Calculated properties

With DFT-PBE, we obtain for W2Al3 [Fmmm] an a-axis lattice constant of 3.339 Å, a lattice parameter b of 4.354 Å, a c-axis lattice parameter of 21.50 Å, a density ρ of 9.534 g/cc and a ⟨dNN⟩ of 2.694 Å. Calculations on monoclinic In4SSeTe4 [C2/m] (under 4 GPa) with PBE+D3(BJ) yield an a-axis lattice constant of 18.03 Å, a lattice parameter b of 4.065 Å, a c-axis lattice parameter of 7.026 Å, a density ρ of 7.028 g/cc, a ⟨dNN⟩ of 2.834 Å and a mean distance between the indium site and the 6 closest atoms of 2.852 Å. With DFT-PBE, we obtain for cubic La3Ni20P6 [Fm-3m] an a-axis lattice constant of 11.45 Å. Calculations on orthorhombic Ti2N2O [Cmc2_1] (-0.75% (010) biaxial strain) with DFT-PBEsol yield an a-axis lattice constant of 9.949 Å, a lattice parameter b of 6.045 Å, a c-axis lattice parameter of 5.386 Å, a density ρ of 2.866 g/cc, a ⟨dNN⟩ of 1.841 Å and a shortest bond length from O to its first coordination sphere of 1.808 Å. Calculations on tetragonal Hf2Ni2Sn [P4/mbm] with DFT-PBE yield an a-axis lattice constant of 7.081 Å, a c-axis lattice parameter of 3.388 Å, a density ρ of 11.59 g/cc, a ⟨dNN⟩ of 2.641 Å, a shortest bond length from Ni to its first coordination sphere of 2.519 Å and a maximum first-shell Ni–neighbour separation r_max of 2.795 Å. Calculations on YSc2F9 [Cmmm] with DFT-PBEsol yield an a-axis lattice constant of 5.828 Å, a lattice parameter b of 17.50 Å, a c-axis lattice parameter of 4.146 Å, a density ρ of 2.748 g/cc and a ⟨dNN⟩ of 2.027 Å. Calculations on tetragonal Sr3AlNbO7 [I4mm] (+0.5% (001) biaxial strain) with DFT-PBEsol yield an a-axis lattice constant of 3.914 Å, a c-axis lattice parameter of 20.47 Å, a density ρ of 5.239 g/cc, a ⟨dNN⟩ of 2.073 Å, a shortest bond length from Nb to its first coordination sphere of 1.897 Å and a maximum first-shell Nb–neighbour separation r_max of 2.027 Å. Calculations on rhombohedral ordered Sn0.25Ge0.375Si0.375 [R3m] with DFT-PBEsol yield an a-axis lattice constant of 4.099 Å, a c-axis lattice parameter of 40.32 Å, a density ρ of 4.581 g/cc and a ⟨dNN⟩ of 2.456 Å. With DFT-r2SCAN, we obtain for epsilon-TiH2 [I4/mmm] (+0.8% biaxial strain in the (001) plane) an a-axis lattice constant of 3.225 Å, a c-axis lattice parameter of 4.136 Å, a density ρ of 3.851 g/cc, a ⟨dNN⟩ of 1.916 Å, a shortest bond length from Ti to its first coordination sphere of 1.916 Å and a maximum first-shell Ti–neighbour separation r_max of 1.916 Å. Experimentally, unstrained TiH2 (tetragonal, I4/mmm) has a density of 3.9 g/cm³. Experimentally, unstrained TiH2 (ε, face-centred tetragonal, I4/mmm) has a = 4.44 Å (face-centred tetragonal cell, cathodically formed hydride layer). With r2SCAN+D3(BJ), we obtain for In3GaTe2S2 [P3m1] an a-axis lattice constant of 4.034 Å, a c-axis lattice parameter of 16.87 Å, a density ρ of 5.123 g/cc, a ⟨dNN⟩ of 2.637 Å, a shortest bond length from In to its first coordination sphere of 2.566 Å and a maximum first-shell In–neighbour separation r_max of 2.781 Å. Calculations on monoclinic PdNi3SiGe3 [Pm] with DFT-PBEsol yield an a-axis lattice constant of 5.388 Å, a lattice parameter b of 3.436 Å, a c-axis lattice parameter of 5.834 Å, a density ρ of 8.126 g/cc, a ⟨dNN⟩ of 2.344 Å and a β (conventional cell) of 90.20 °. Calculations on tetragonal YScIn2N4 [I4/mmm] with DFT-PBE yield an a-axis lattice constant of 4.727 Å, a c-axis lattice parameter of 9.436 Å, a density ρ of 6.608 g/cc, a ⟨dNN⟩ of 2.325 Å, a shortest bond length from Sc to its first coordination sphere of 2.268 Å and a maximum first-shell Sc–neighbour separation r_max of 2.364 Å. With DFT-PBE, we obtain for NdCo2Ga4 [Cmcm] an a-axis lattice constant of 15.03 Å, a lattice parameter b of 6.020 Å and a c-axis lattice parameter of 5.294 Å. With DFT-PBEsol, we obtain for orthorhombic GeSi2O6 [C222] (under 3 GPa) an a-axis lattice constant of 5.105 Å, a lattice parameter b of 8.928 Å, a c-axis lattice parameter of 5.644 Å, a density ρ of 2.902 g/cc, a ⟨dNN⟩ of 1.622 Å and a shortest bond length from Si to its first coordination sphere of 1.606 Å. With DFT-PBE, we obtain for trigonal Ge3Si2C [P3m1] (-0.5% (0001) biaxial strain) an a-axis lattice constant of 3.736 Å, a c-axis lattice parameter of 9.305 Å, a density ρ of 4.224 g/cc, a ⟨dNN⟩ of 2.211 Å, a shortest bond length from Ge to its first coordination sphere of 2.007 Å and a maximum first-shell Ge–neighbour separation r_max of 2.444 Å. With DFT-PBEsol, we obtain for Co2Ag2In3Al3 [Pm] (-1.5% biaxial strain in the (001) plane) an a-axis lattice constant of 5.201 Å, a lattice parameter b of 4.112 Å, a c-axis lattice parameter of 8.023 Å, a density ρ of 7.346 g/cc, a ⟨dNN⟩ of 2.497 Å and a shortest bond length from Al to its first coordination sphere of 2.341 Å. With DFT-PBE, we obtain for Co4Al3Si [R3] an a-axis lattice constant of 6.505 Å, a c-axis lattice parameter of 7.783 Å, a density ρ of 6.023 g/cc, a ⟨dNN⟩ of 2.345 Å, a shortest bond length from Al to its first coordination sphere of 2.384 Å and a maximum first-shell Al–neighbour separation r_max of 2.851 Å. With DFT-PBE, we obtain for orthorhombic GaAl2As3 [Cmcm] (under 2 GPa) an a-axis lattice constant of 4.257 Å, a lattice parameter b of 22.23 Å, a c-axis lattice parameter of 5.641 Å, a density ρ of 4.335 g/cc, a ⟨dNN⟩ of 2.461 Å and a shortest bond length from Ga to its first coordination sphere of 2.474 Å. With DFT-PBEsol, we obtain for B2 TaRu [Pm-3m] an a-axis lattice constant of 3.140 Å, a density ρ of 15.12 g/cc and a ⟨dNN⟩ of 2.720 Å. Experiment gives it a = 3.187 Å (diffraction). Experiment gives TaRu (L1_0, P4/mmm) a density of 14.83 g/cm³. Calculations on MgZn3Te4 [Amm2] (+0.75% biaxial strain in the (001) plane) with DFT-r2SCAN yield an a-axis lattice constant of 4.412 Å, a lattice parameter b of 8.838 Å, a c-axis lattice parameter of 12.32 Å, a density ρ of 5.054 g/cc, a ⟨dNN⟩ of 2.671 Å and a shortest bond length from Zn to its first coordination sphere of 2.647 Å. Calculations on orthorhombic Ti2Nb2CN3 [Pmmm] (uniaxial strain ε = -0.5% along [010]) with DFT-PBEsol yield an a-axis lattice constant of 3.058 Å, a lattice parameter b of 4.291 Å, a c-axis lattice parameter of 6.142 Å, a density ρ of 6.914 g/cc, a ⟨dNN⟩ of 2.142 Å and a shortest bond length from C to its first coordination sphere of 2.136 Å. Calculations on Y6ScGaN8 [C2/m] (-0.5% uniaxial strain along [001]) with DFT-PBE yield an a-axis lattice constant of 22.11 Å, a lattice parameter b of 3.387 Å, a c-axis lattice parameter of 5.901 Å, a density ρ of 5.745 g/cc, a ⟨dNN⟩ of 2.362 Å and a shortest bond length from Y to its first coordination sphere of 2.370 Å. With DFT-r2SCAN, we obtain for orthorhombic FeSbO4 [F222] (+2.4% (100) biaxial strain) an a-axis lattice constant of 5.508 Å, a lattice parameter b of 5.509 Å, a c-axis lattice parameter of 10.12 Å, a density ρ of 5.227 g/cc, a ⟨dNN⟩ of 1.984 Å and a shortest bond length from Sb to its first coordination sphere of 1.962 Å. When unstrained FeSbO4 (rutile, P42/mnm) is measured, the density is 6 g/cm³ (powder). With DFT-PBEsol, we obtain for cubic Ta [Im-3m] (under 8 GPa) an a-axis lattice constant of 3.243 Å, a density ρ of 17.61 g/cc, a ⟨dNN⟩ of 2.809 Å, a shortest bond length from Ta to its first coordination sphere of 2.809 Å, a maximum first-shell Ta–neighbour separation r_max of 2.809 Å and a volume change of -3.594 %. As measured, Ta (Im-3m) at ambient pressure has a density of 16.6 g/cm³ (bulk). As measured, Ta (bcc, Im-3m) at ambient pressure has a = 3.3 Å (bulk).